Formula	Space group	Case	Functional	Remark	Result	experiment
6R-TaSe2	-	+1% equibiaxial strain in (0001)	r2SCAN+D3(BJ)	-	V/N 22.2 A^3/atom	unstrained TaSe2 (P63/mmc): volume = 21.58 Å³/atom (diffraction)
RuMg2H6	Fm-3m	under an applied pressure of 12 GPa	GGA-PBEsol	-	electron band mass 0.69 m0	-
Fe2BC3	Fmm2	-	GGA-PBEsol	-	calculated VBM–CBM gap 0.00 eV	-
AlFeCo	I4mm	-	SevenNet-l3i5 (machine-learned potential)	doubtful: it relaxed to a cell whose proportions differ from the given one's by over 8%	frequency of the lowest Γ-point optical mode (negative values denote imaginary frequencies) 218.9 1/cm	-
Rh3TiCa2	R-3m	+2.4% equibiaxial strain in (11-20)	PET-MAD-S 1.6 (machine-learned potential)	-	V/N 18.8 A^3/atom	-
C4H12Br4CuN2	C2/c	-	MS0	-	magnetic moment 0.04 μB/atom	-
W2Te	C2/m	-	r²SCAN	-	density ρ 13.81 g/cc; ⟨d_NN⟩ 2.715 Å; a-axis lattice constant 13.24 Å; lattice parameter b 3.308 Å; lattice parameter c 10.88 Å; lattice parameter β (conventional cell) 91.09 deg	-
Zn3Mg4O7	R-3m	under an applied pressure of 4 GPa	r²SCAN	-	harmonic mean of the directional hole effective masses 1.245 m0	-
InZnNi6	P-6m2	FM state	optPBE-vdW	-	magnetic moment 0.21 μB/atom	-
Ge2Sn2Se3Te	Amm2	-	HSE	-	calculated minimum direct band gap 0.793 eV; harmonic mean of the directional hole effective masses 0.149 m0	-
GaLiSe2	P4/nmm	Pccm ordering, 0% unlike pairs	r2SCAN+D3(BJ)	-	V/N 19.5 A^3/atom	GaLiSe2 (Pna21): volume = 22.98 Å³/atom (diffraction)
VNbAl2O8	Pmma	-1.2% equibiaxial strain in (001)	HSE	-	a-axis lattice constant 5.735 Å; lattice parameter b 5.722 Å; lattice parameter c 8.347 Å; density ρ 3.951 g/cc; ⟨d_NN⟩ 1.741 Å; shortest O nearest-neighbour distance 1.701 Å	-